formula; space group; experiment; functional; result
orthorhombic germanium disulfide; -; a = 11.66, b = 22.34, c = 6.86 Å (diffraction, on the paper's own axes); r2SCAN-L; "a 11.699 angstrom; lattice constant b 22.674 angstrom; unit-cell edge length c 7.193 angstrom"
yttrium aluminum garnet (YAG); -; band gap 6.5 eV; r2SCAN+D3; calculated bandgap energy 5.11 eV
B2 thallium(I) chloride; -; smallest direct gap 3.41 eV (CsCl structure, 4.2 K, X6+ to X6-); RPBE; calculated smallest direct gap 2.59 eV
potassium magnesium carbonate (K₂Mg(CO₃)₂); R-3m; -; revTPSS; "G_iso 26.4 GPa; isotropic Young's modulus 67.6 GPa; ν_iso 0.281; C11 158 GPa; C12 47.7 GPa; C13 21.5 GPa"